Calculated properties

Q: What does DFT-PBE give for orthorhombic La2Ni3Ge5 in No. 72?
A: The maximum local spin moment is 0.000 Bohr magnetons.

Q: What does PBE+U give for tetragonal EuRuAl3 in No. 123?
A: The maximum local spin moment is 6.670 Bohr magnetons.

Q: What does DFT-HSE06 give for FePb2TaO6 in Fm-3m (+2% biaxial strain in the (111) plane) (remark: doubtful)?
A: The maximum local spin moment is 4.248 Bohr magnetons.
As measured, unstrained FePb2TaO6 (alloy, R3m) has an ordered moment of 3.08 μB (for Fe, 10 K, neutron powder diffraction).

Task: estimate the DFT-PBEsol result for BaCaV2O6 in P4/mmm (remark: doubtful).
Answer: maximum local spin moment 0.333 Bohr magnetons

Q: What does DFT-PBEsol give for hexagonal Sr3FeN3 in No. 176 (at the lattice parameters of Ba3FeN3)?
A: The maximum local spin moment is 1.608 Bohr magnetons.

Q: What does DFT-r2SCAN give for tetragonal Li2FeZrF8 in No. 82?
A: The maximum local spin moment is 3.730 Bohr magnetons.

Q: What does DFT-HSE06 give for rhombohedral MnSnSe3 in No. 146 (FM)?
A: The maximum local spin moment is 4.388 Bohr magnetons.

Task: estimate the PBE+U result for Ba2Sc2CoO6 in Fmmm.
Answer: maximum local spin moment 2.700 Bohr magnetons

Q: What does rev-vdW-DF2 give for rhombohedral ReAg2Cl6 in No. 148?
A: The maximum local spin moment is 2.260 Bohr magnetons.

Task: estimate the PBE+U result for tetragonal LiPtNiF6 in No. 102.
Answer: maximum local spin moment 1.830 Bohr magnetons

Task: estimate the BLYP result for calcite-type iron borate.
Answer: maximum local spin moment 3.847 Bohr magnetons
As measured, it has an ordered moment of 4.7 μB (for Fe, 77 K).

Task: estimate the PBE+U result for monoclinic Na3AgMnO3 in No. 9.
Answer: maximum local spin moment 4.440 Bohr magnetons